compound, symmetry, system, method, remark, result, experimental value
C6H2B2Cl2Se4, #2, -, rVV10, doubtful, hole mass (harmonic mean over directions) 2.803 m_e, -
Na2ThSb2, #164, -, MACE-MPA-0 (machine-learned potential), without LO-TO splitting, top optical phonon 171 cm⁻¹, -
CsZnF3, #221, -, DFT-HSE06, -, energy of formation -2.61 eV per atom, -
MnMoO4, #15, constrained to the CuMoO4 lattice, r2SCAN+rVV10, -, net moment 0.83 μB per atom, -
InAl2As3, #44, -, HSE06@PBE, -, calculated band gap 1.79 eV, -
ScHfGa, #129, -, PET-MAD-S 1.6 (machine-learned potential), -, shear modulus (Hill average) 30.42 GPa; Young's modulus (Hill average) 80.48 GPa; elastic constant C11 108.7 GPa; elastic constant C12 64.38 GPa; elastic constant C13 46.76 GPa; elastic constant C33 150.3 GPa, -
MnCu5, #65, -, DFT-HSE06, -, energy of formation -0.01 eV per atom, -
M'-type YTaO4, -, -, DFT-PBEsol, -, energy relative to the P21 structure -61.71 meV/atom, -
L12 Cu3Al, -, -, EAM (force field), -, bulk modulus 86 GPa, -
BaBiPO6, P312, -, DFT-r2SCAN, -, shear modulus (Hill average) 42.59 GPa; Young's modulus (Hill average) 112.4 GPa; elastic constant C11 215.9 GPa; elastic constant C12 114.2 GPa; elastic constant C13 52.27 GPa, -
CsRbNa2Cd2O4, C2, -, PET-OMat-S (machine-learned potential), -, volume 19.4 Å³ per atom, -
KPrS2, #166, "under biaxial strain of +1.6% in the (0001) plane, other dimensions fixed", vdW-DF2, "doubtful: the cells may be in different spin or electronic states, so their differences needn't come from the stated change", density of states within about 0.2 eV of the Fermi level 1.674 states/eV per atom; mean Fermi velocity 0.455 10⁵ m/s, -
CaAu4In2, #139, -, DFT-PBEsol, -, energy of formation -0.43 eV per atom, -
TiCo2Ge, #123, -, RPA@PBEsol, doubtful: it includes the strain energy of another functional's geometry, energy relative to the Fm-3m order 202.0 meV/atom, -
SrNi2P2, #139, -, DFT-HSE06, -, volume 16.7 Å³ per atom, -
ScMn2Ge4, #139, -, DFT-r2SCAN, -, density of states within about 0.2 eV of the Fermi level 0.481 states/eV per atom; spin polarisation near the Fermi level -24.86 %; largest spin moment on one atom 3.620 μB, -
VRhCoPd, #47, -, DFT-r2SCAN, doubtful, density of states within about 0.2 eV of the Fermi level 0.622 states/eV per atom; mean Fermi velocity 3.456 10⁵ m/s; spin polarisation near the Fermi level -82.03 %; largest spin moment on one atom 1.782 μB, -
L12 Mn3Ge, -, -, TM, -, density of states within about 0.2 eV of the Fermi level 1.054 states/eV per atom; mean Fermi velocity 2.046 10⁵ m/s; spin polarisation near the Fermi level 43.58 %; largest spin moment on one atom 1.808 μB, "ordered moment 0.87 μB (powder, for Mn, saturation magnetisation per Mn)"
Ti2Ru6C, #225, -, DFT (LDA), -, energy of formation -0.29 eV per atom, -
TlCoCl3, P63/mmc, spins parallel, AM05, -, volume 23.6 Å³ per atom, -
Cs2AgAuTe2, #187, -, DFT-HSE06, -, calculated band gap 0.00 eV, -
HfNi7, #187, -, DFT (LDA), doubtful, volume 11.0 Å³ per atom, -
Nb11Mo, Cmmm, -, DFT-r2SCAN, -, density of states within about 0.4 eV of the Fermi level 1.287 states/eV per atom; shear modulus (Hill average) 22.85 GPa; Young's modulus (Hill average) 65.78 GPa; Poisson's ratio (Hill average) 0.440; longitudinal speed of sound in a polycrystal 4.933 km/s; transverse speed of sound in a polycrystal 1.621 km/s, -
Ag2Cu2O3, #141, external pressure of 9 GPa, DFT-r2SCAN, -, spin polarisation near the Fermi level 10.06 %, -
Pb3Zn3S2Se4, #8, -, SevenNet-l3i5 (machine-learned potential), -, volume 29.4 Å³ per atom, -
Sc3FeS6, R-3, spins alternating (0001) planes, DFT-r2SCAN, -, largest spin moment on one atom 3.598 μB, -
ScGaB2O6, #148, -, DFT-HSE06, -, density 4.157 g/cm³; mean distance to the nearest neighbour 1.511 Å; lattice constant a 4.653 Å; lattice constant c 14.85 Å; mean distance from the Ga site to its 6 nearest neighbours 1.994 Å, -
Hf2NbSnS8, #10, +1% [001] uniaxial strain, DFT (LDA), -, density of states within about 0.4 eV of the Fermi level 0.273 states/eV per atom, -
InWN3, #26, +1% biaxial strain parallel to (001), DFT-PBEsol, -, onset of strong absorption (10 per μm) 1.849 eV; reflectance at 589 nm 43.93 %; refractive index at 589 nm 4.687; extinction coefficient at 589 nm 1.046; refractive index at 193 nm 2.055; extinction coefficient at 193 nm 1.936, -
Y2TiPd6, #191, -, HISS, -, calculated band gap 0.00 eV, -
TaV2C2, #194, -, DFT-PBEsol, -, density of states within about 0.2 eV of the Fermi level 0.751 states/eV per atom, -
RbIn2TiCl6, R3, +0.75% biaxial strain in the (0001) plane, DFT-PBEsol, -, net moment 0.10 μB per atom, -